DFT-PBEsol run on Be4Si3CN8 (C2, No. 5), under uniaxial strain of -3.6% in the [001] direction, other dimensions fixed finished: lowest zone-center optical phonon frequency (negative if imaginary) = 180.6 cm-1, mean electronic dielectric constant ε∞ = 4.574, direction-averaged n(0) = 2.139
PET-MAD-S 1.6 (machine-learned potential) run on VZn3Ga3 (R-3m, No. 166) finished: E_form = -0.13 eV/atom
DFT-r2SCAN run on CdHgO2 (P63/mmc) (remark: without LO-TO splitting) finished: highest-frequency Γ mode without LO–TO splitting = 724 cm-1
DFT-PBEsol run on CuAu-ordered copper indium sulfide (P-4m2, No. 115), (100) plane strained biaxially by +2% finished: atomic volume = 21.2 Å³/atom [measured: unstrained CuInS2 (I-42d): volume = 21.20 Å³/atom (diffraction)]
PET-MAD-S 1.6 (machine-learned potential) run on In4N3Sb (Pmm2, No. 25) finished: lowest zone-center optical phonon frequency (negative if imaginary) = 56.52 cm-1
DFT-PBEsol run on zinc metasilicate (ZnSiO3) (Ibam, No. 72) finished: calculated band gap Eg = 3.45 eV
WC run on Mo2PtNi (I4/mmm) finished: atomic volume = 14.0 Å³/atom
PBEsol+DMFT run on Ru2ZnAl3 (Cmmm) finished: maximum long-time d-shell magnetic moment in the paramagnetic phase = 0.093 μB, highest instantaneous on-site magnetic moment of the d electrons = 1.364 μB, quasiparticle mass enhancement = 1.101
HSEsol run on TiNiCuIn (F-43m, No. 216) finished: bulk modulus K = 159 GPa
DFT-HSE06 run on MgCd2ZnTe4 (P-42m, No. 111) finished: calculated band gap Eg = 2.01 eV
DFT (LDA) run on Mg3TiAg4 (P4/mmm), on the lattice of Mg3ScAg4 finished: DOS near EF (about ±0.2 eV) = 0.619 states/eV per atom
DFT-PBEsol run on ZnAl4As4S (R3m, No. 160) finished: atomic volume = 22.2 Å³/atom
MACE-MPA-0 (machine-learned potential) run on BaPtAs2 (P2/m, No. 10) finished: E_form = -0.83 eV/atom
DFT-PBEsol run on ScSnN (P-6m2, No. 187) finished: E_form = -0.85 eV/atom
SevenNet-0 (machine-learned potential) run on silver zinc tin sulfide (Ag2ZnSnS4) (I-4, No. 82) finished: E_form = -0.39 eV/atom
vdW-DF3-opt2 run on Sc4Ga3Si5 (Cm, No. 8) finished: calculated band gap Eg = 0.00 eV
MACE-MPA-0 (machine-learned potential) run on BaSr2TiSn2O9 (P3m1, No. 156) finished: E_form = -2.64 eV/atom
vdW-DF3-opt1 run on Ba2AgP (R-3m, No. 166) finished: electron effective mass = 0.29 mₑ
DFT-PBEsol run on akimotoite (magnesium metasilicate) (R-3, No. 148), uniaxial strain ε = -1.5% along [1-100] finished: total (electronic + ionic) dielectric constant = 9.6 [measured: unstrained MgSiO3 (enstatite, Pbca): static permittivity = 8 (typical rounded value, at MHz to GHz)]
HSE06+D3(BJ) run on Sc3VO4Cl4 (Fmm2, No. 42) finished: calculated band gap Eg = 3.31 eV
mBEEF run on Ta2HfB6 (P6/mmm, No. 191), constrained to the Ta2NbB6 lattice finished: DOS near EF (about ±0.2 eV) = 0.237 states/eV per atom
DFT-PBEsol run on B2 PdCu (Pm-3m), -1.5% biaxial strain in the (111) plane, other dimensions held finished: DOS near EF (about ±0.2 eV) = 0.952 states/eV per atom, average Fermi velocity = 3.209 10⁵ m/s, energy difference ΔE with respect to the unstrained lattice = 8.446 meV per atom, ⟨σ∥⟩ (tension positive) = -7.241 GPa
DFT-HSE06 run on NbMoGe2Si2 (Amm2) finished: atomic volume = 14.6 Å³/atom
LAK run on Mn7Pd (Im-3m) finished: atomic volume = 16.6 Å³/atom
DFT-HSE06 run on Rh2ZnGe (P4/mmm, No. 123) finished: DOS near EF (about ±0.2 eV) = 0.305 states/eV per atom, average Fermi velocity = 5.262 10⁵ m/s, shear modulus (VRH average) = 51.59 GPa, Hill-averaged Young's modulus = 142.4 GPa, stiffness matrix element C11 = 285.8 GPa, stiffness matrix element C12 = 175.6 GPa
DFT-r2SCAN run on Zr4MoAl3 (I4/mmm, No. 139) finished: E_form = -0.38 eV/atom
GAM run on gold (Au) finished: DOS near EF (about ±0.2 eV) = 0.284 states/eV per atom, average Fermi velocity = 13.79 10⁵ m/s, direction-averaged Drude plasma frequency = 8.739 eV, (ρλ)_avg over directions = 8.985 10⁻¹⁶ Ω m² [measured: plasma energy = 9 eV (Drude, interband term separate)]
DFT-r2SCAN run on Ga4N3As (P3m1, No. 156), (10-10) plane strained biaxially by +1.5% finished: DOS near EF (about ±0.2 eV) = 0.093 states/eV per atom, ⟨σ∥⟩ (tension positive) = 3.686 GPa
r2SCAN+D3(BJ)-ATM+SOC run on Zr2W2C3 (Imm2) finished: atomic volume = 12.8 Å³/atom
DFT-r2SCAN run on TiV2Mo9 (Immm, No. 71) finished: E_form = -0.11 eV/atom
rev-vdW-DF2 run on Si2CGe (Pmn21), +2.4% uniaxial strain along [010] finished: calculated band gap Eg = 0.00 eV
PET-MAD-S 1.6 (machine-learned potential) run on TaV4 (I4/m) finished: stiffness matrix element C44 = 18.69 GPa, maximum zone-centre vibrational frequency of the computational cell = 232.2 cm-1, Poisson's ratio (Hill) = 0.410, aggregate compressional wave velocity VP = 4.576 km s⁻¹, aggregate shear-wave velocity VS = 1.790 km s⁻¹, Debye characteristic temperature from elastic data = 247.0 K